## Ba2 Cu3 Gd1 O6 [P4/mmm]
r2SCAN+U results
net spin moment: 0.0 μB/atom

## Mn2 Ni1 Pt1 Sb2 [R3m]
r²SCAN results
G-modulus: 43 GPa
Young's modulus (Y): 115 GPa

## Au2 S2 Se1 Sn1 [Cmc2<sub>1</sub>]
derived from the RPA on the volume (on r2SCAN's orbitals) results
mass density ρ within the random phase approximation (RPA): 7.08 g/cm³

## Fe1 Mn1 [Pmma]
r²SCAN results
E<sub>form</sub>: 0.1 eV per atom

## As1 In1 Se1 Zn1 [R3m]
r2SCAN+rVV10 results
mass per unit volume: 5.44 g/cm³
energy relative to competing phases: 49 meV per atom
atomisation energy per atom: 3.07 eV per atom

## LaCoO3 [C2/c]
r2SCAN+U results
mean atomic volume: 12 Å3/atom
expt.: volume 11.11 Å³/atom (diffraction)

## half-Heusler MnCoSb, (111) slab
r²SCAN results
surface formation energy: 1.4 J/m²

## Bi2 Fe4 O9 [Pbam]
derived from the RPA on the spins' coupling (on r2SCAN+U's orbitals) results
absolute RPA energy difference between the ferromagnetic state and the lowest-energy competing magnetic order: 191 meV per magnetic atom

## Li7W5O16 [P1]
r2SCAN+U results
E<sub>form</sub>: -2.2 eV per atom

## Ti3IrO [Cmcm]
a learned potential, quasi-harmonic to first order, on a structure that the potential relaxed and DFT didn't results
thermal expansion coefficient along the c axis at 300 K from a machine-learned potential: 8.0 ×10⁻⁶ K⁻¹

## MoSi2-type FeAl<sub>2</sub> [I4/mmm], no spin
r²SCAN results
mean atomic volume: 12 Å3/atom

## Br3 Cl1 [Amm2]
rev-vdW-DF2 results
mass per unit volume: 3.81 g/cm³
energy relative to competing phases: -4 meV per atom